## Ba₂TlSbO₆ [R-3]
HSE06 results
calculated band gap: 1.6 eV

## Li4Sr4As3P [Pm]
HSE03 results
calculated band gap: 1.6 eV

## ScRhGe [P-62m]
vdW-DF2 results
calculated band gap: 0.0 eV

## CrSi [P2₁/c], uniaxially strained by -1% along [100]
rSCAN results
calculated band gap: 0.0 eV
measured: unstrained CrSi (P213): band gap 0 eV (metallic, no gap)

## LiMnPO₅ [P-1]
evGW@r2SCAN results
calculated band gap: 3.8 eV

## Ru₇Ni [P2/m], cell parameters taken from Fe₇Ni
BEEF-vdW results
calculated band gap: 0.0 eV

## Al₂B₆N₅P₃ [P3m1], uniaxially strained by +1% along [1-100]
HSE06 results
calculated band gap: 1.0 eV

## MoTaS₂Te₂ [P-6m2]
LDA results
calculated band gap: 0.0 eV

## CH₇Ga₃O [P-1], biaxial ε_∥ = -2.4%, (010) plane
HSE06+D3(BJ) results
calculated band gap: 3.6 eV

## Sc₂TiN₃ [P-3m1], cell parameters taken from Sc₂HfN₃
v2-sregTM results
calculated band gap: 0.0 eV

## Cu2CdSnSe4 [Pmm2], +3% shear strain between [001] and [010]
LDA results
calculated band gap: 0.0 eV
measured: unstrained Cu2CdSnSe4 (I-42m): band gap 0.89 eV

## PtMn [P4/mmm], (100) plane strained biaxially by +3%, remaining dimensions unchanged
AM05 results
calculated band gap: 0.0 eV
measured: unstrained PtMn (P4/mmm): band gap 0 eV (metallic, no gap)